Benchmark for Cs2PtC2 (P-3m1)

Highest zone-center phonon (calculated without LO-TO splitting): calculated: WC 1805 cm⁻¹; PET-OMAD-S (machine-learned potential) 1788 cm⁻¹; AM05 1787 cm⁻¹; GGA-PBE 1778 cm⁻¹; DFT-LDA 1821 cm⁻¹; r²SCAN 1841 cm⁻¹; MS2 1834 cm⁻¹; GGA-PBEsol 1797 cm⁻¹; CHGNet 0.3.0 (machine-learned potential) 1697 cm⁻¹ | measured: 1835 cm⁻¹ (powder, Raman)
Lattice constant c: calculated: GGA-PBEsol 5.198 Å; HSE 5.23 Å; GGA-PBE 5.238 Å; r²SCAN 5.213 Å | measured: 5.229 Å (diffraction)
Lattice constant a: calculated: r²SCAN 5.703 Å; HSE 5.714 Å; GGA-PBE 5.744 Å; GGA-PBEsol 5.598 Å | measured: 5.63 Å (diffraction)